Simulation summary

InGa3P2Bi2 (P-4m2) was studied in mTASK, where its electronic DOS in a window of about ±0.2 eV centered on the Fermi energy equals 0.045 states/eV per atom.

WSi3C4 (Amm2) (-3% biaxial strain in the (001) plane) was studied in PBEsol, where its electronic DOS in a window of about ±0.2 eV centered on the Fermi energy equals 0.301 states/eV per atom, its E_strained − E_unstrained equals 19.40 meV per atom and its average in-plane stress (tensile positive) equals -10.12 GPa.

Within r2SCAN, AlNi (R-3m) is found to have an electronic DOS in a window of about ±0.2 eV centered on the Fermi energy of 0.389 states/eV per atom and a Fermi velocity averaged over the Fermi surface of 6.465 10⁵ m/s.

Within HSE06, SrPtSi2 (R-3m) is found to have an electronic DOS in a window of about ±0.2 eV centered on the Fermi energy of 0.249 states/eV per atom and a Fermi velocity averaged over the Fermi surface of 8.360 10⁵ m/s.

Within r2SCAN+rVV10, Cr2Ni (Fmmm) (on the lattice of Nb2Ni) is found to have an electronic DOS in a window of about ±0.2 eV centered on the Fermi energy of 1.415 states/eV per atom and a Fermi velocity averaged over the Fermi surface of 2.095 10⁵ m/s.

molybdenum phosphide (P-6m2) (+1.5% biaxial strain in the (0001) plane, other dimensions held) was studied in OFR2, where its electronic DOS in a window of about ±0.2 eV centered on the Fermi energy equals 0.435 states/eV per atom, its Fermi velocity averaged over the Fermi surface equals 5.649 10⁵ m/s, its E_strained − E_unstrained equals 8.942 meV per atom and its average in-plane stress (tensile positive) equals 6.746 GPa.

Within LDA, Ti4NiPd (Cmmm) (on the lattice of Ti4PdAu) is found to have an electronic DOS in a window of about ±0.2 eV centered on the Fermi energy of 0.960 states/eV per atom.

Within r2SCAN, Zr6PdIn (Pm-3) is found to have an electronic DOS in a window of about ±0.2 eV centered on the Fermi energy of 1.111 states/eV per atom.

TiVCSi (P-3m1) was studied in PBEsol, where its electronic DOS in a window of about ±0.2 eV centered on the Fermi energy equals 0.407 states/eV per atom, its G_Hill equals 136.5 GPa, its VRH-averaged elastic modulus E equals 332.7 GPa, its elastic modulus C11 equals 337.4 GPa, its elastic modulus C12 equals 96.00 GPa and its elastic modulus C13 equals 138.4 GPa.

AlPbP (P3m1) was studied in LDA, where its electronic DOS in a window of about ±0.2 eV centered on the Fermi energy equals 0.445 states/eV per atom.

Within LDA, Ca2Co2BSi (Immm) (-3% biaxial strain in the (100) plane) is found to have an electronic DOS in a window of about ±0.2 eV centered on the Fermi energy of 0.462 states/eV per atom and an average in-plane stress (tensile positive) of -5.021 GPa.

Within optPBE-vdW, YSc2 (R-3m) is found to have an electronic DOS in a window of about ±0.2 eV centered on the Fermi energy of 1.759 states/eV per atom and a Fermi velocity averaged over the Fermi surface of 2.072 10⁵ m/s.

HfVAl (P4/nmm) was studied in HSE06, where its electronic DOS in a window of about ±0.2 eV centered on the Fermi energy equals 0.645 states/eV per atom.

Within PBEsol, Ru2Cu2Zn3Cd (Fmmm) (+2% biaxial strain in the (001) plane, other dimensions held) is found to have an electronic DOS in a window of about ±0.2 eV centered on the Fermi energy of 0.459 states/eV per atom, an E_strained − E_unstrained of 12.18 meV per atom and an average in-plane stress (tensile positive) of 6.759 GPa.

CsCl-type RhIn (Pm-3m) (-1.6% biaxial strain in the (110) plane) was studied in HSE06, where its electronic DOS in a window of about ±0.2 eV centered on the Fermi energy equals 0.421 states/eV per atom, its Fermi velocity averaged over the Fermi surface equals 5.234 10⁵ m/s, its E_strained − E_unstrained equals 7.617 meV per atom and its average in-plane stress (tensile positive) equals -4.660 GPa.

Within LDA, ZrMoSe3Te (P3m1) (+0.5% biaxial strain in the (0001) plane) is found to have an electronic DOS in a window of about ±0.2 eV centered on the Fermi energy of 0.401 states/eV per atom, an E_strained − E_unstrained of 0.239 meV per atom and an average in-plane stress (tensile positive) of 0.609 GPa.

Within optB88-vdW, SrPdCuGe2 (I-4m2) is found to have an electronic DOS in a window of about ±0.2 eV centered on the Fermi energy of 0.483 states/eV per atom.

WAgGa (P4/nmm) was studied in HSE06, where its electronic DOS in a window of about ±0.2 eV centered on the Fermi energy equals 0.249 states/eV per atom.

In2Al2PSb3 (R3m) was studied in LAK, where its electronic DOS in a window of about ±0.2 eV centered on the Fermi energy equals 0.028 states/eV per atom.

Within SOGGA, Sc4RuCo (I422) is found to have an electronic DOS in a window of about ±0.2 eV centered on the Fermi energy of 1.017 states/eV per atom.

Within PBEsol, CoNi3Mn2 (P2/m) (remark: not the ground state) is found to have an electronic DOS in a window of about ±0.2 eV centered on the Fermi energy of 1.240 states/eV per atom, a spin polarization near the Fermi level of 22.13 %, a G_Hill of 102.2 GPa, a VRH-averaged elastic modulus E of 256.8 GPa, a largest on-site spin moment of 2.338 Bohr magnetons and a ν_VRH of 0.256.

Within revTPSS, RuB (Immm) is found to have an electronic DOS in a window of about ±0.2 eV centered on the Fermi energy of 0.292 states/eV per atom, a Fermi velocity averaged over the Fermi surface of 6.405 10⁵ m/s and a ΔE relative to P-6m2 of 20.57 meV per atom.

Within HSE06, FeB (Cmcm) (+2.4% biaxial strain in the (001) plane, other dimensions held) (remark: doubtful: the cells may be in different spin or electronic states, so their differences needn't come from the stated change) is found to have an electronic DOS in a window of about ±0.2 eV centered on the Fermi energy of 0.206 states/eV per atom, a spin polarization near the Fermi level of -23.99 %, a largest on-site spin moment of 3.049 Bohr magnetons, an E_strained − E_unstrained of 0.058 meV per atom and an average in-plane stress (tensile positive) of 5.856 GPa. When unstrained FeB (Pnma) is measured, the ordered moment is 1.1 μB (for Fe, 4 K, magnetisation).

SrRuO3 (Imma) was studied in r2SCAN+D3(BJ)-ATM, where its electronic DOS in a window of about ±0.2 eV centered on the Fermi energy equals 0.238 states/eV per atom, its spin polarization near the Fermi level equals -99.12 % and its largest on-site spin moment equals 1.250 Bohr magnetons. Measurements on SrRuO3 (Pnma) find an ordered moment of 1.4 μB (for Ru, at a low temperature, by neutron diffraction, on a powder).